First-principles data

1. hexagonal HfSiC$_{2}$ in P6$_{3}$mc: PET-MAD-S 1.6+D3(BJ) (machine-learned potential) polycrystalline shear modulus in the Voigt-Reuss-Hill approximation 77.01 GPa, Young's modulus (Voigt–Reuss–Hill average) 200.2 GPa, c$_{11}$ 288.0 GPa, c$_{12}$ 99.25 GPa, c$_{13}$ 108.3 GPa, c$_{33}$ 290.7 GPa
2. trigonal ZrSiC$_{2}$ in P3m1, under biaxial strain of +1.6% in the (0001) plane, other dimensions fixed: DFT-LDA conduction-band effective mass 0.73 mₑ
3. monoclinic Sn$_{2}$Ni$_{3}$Ag$_{2}$ in Cm: GGA-PBEsol formation energy from the elements 0.0 eV per atom
4. monoclinic AlFeSc$_{2}$O$_{6}$ in C2/m: HSE06 hybrid DFT (remark: doubtful) largest atomic spin magnetic moment 1.857 μB
5. trigonal ordered Ge$_{0.5}$Sn$_{0.5}$PbC in P3m1: DFT-LDA formation energy from the elements 1.1 eV per atom
6. tetragonal AuSrSi$_{3}$ in I4mm: PET-OMAD-S (machine-learned potential) mean atomic volume 19 Å³ per atom
7. TaTi2RuO8 in Pmmm: PET-OMat-S (machine-learned potential) mean atomic volume 11 Å³ per atom
8. BiFe$_{2}$Cl, two-dimensional crystal: GGA-PBEsol average nearest-neighbor distance 2.492 angstrom, out-of-plane distance between the outermost atoms 3.799 angstrom, unit-cell parameter a 3.446 angstrom, average nearest-neighbor distance at the 4-coordinate Bi site 2.721 angstrom
9. monoclinic CdCaBr$_{4}$ in C2/m: PBE+D3(BJ) average nearest-neighbor distance at the 3-coordinate Br site 2.848 angstrom
10. orthorhombic TiWSi$_{2}$ in Pmc2$_{1}$: MACE-MPA-0 (machine-learned potential) (remark: doubtful: it relaxed to a cell whose proportions differ from the given one's by over 8%) wavenumber of the lowest-lying optical phonon at the Brillouin zone centre (negative if imaginary) 83.70 cm-1
11. trigonal Mo$_{3}$TiSe$_{3}$Te$_{5}$ in P3m1, biaxially strained by -3% in the (0001) plane: rev-vdW-DF2 strain along the (0001) plane normal 2.058 %
12. wurtzite InSb: GGA-PBE polycrystalline shear modulus in the Voigt-Reuss-Hill approximation 19.03 GPa, Young's modulus (Voigt–Reuss–Hill average) 48.68 GPa, c$_{11}$ 64.26 GPa, c$_{12}$ 25.94 GPa, c$_{13}$ 18.77 GPa, c$_{33}$ 75.03 GPa [experimental value: InSb (F-43m): shear modulus 22.1 GPa (isotropic average of measured elastic constants); InSb (zincblende, F-43m): Young's modulus 61.9 GPa (isotropic polycrystal average)]